Computed values

We ran HSE06 on CrAgSe$_{2}$ [#160] and found that its calculated lowest direct bandgap is 1.69 eV and its calculated band gap in the presence of spin-orbit coupling is 0.78 eV. In experiments on it, the band gap is 0.5 eV (ordered layered phase, single crystal, optical conductivity from reflectivity). In experiments on CrAgSe2 (R3m), the smallest direct gap is 0.84 eV (film, 100 nm, optical absorption edge).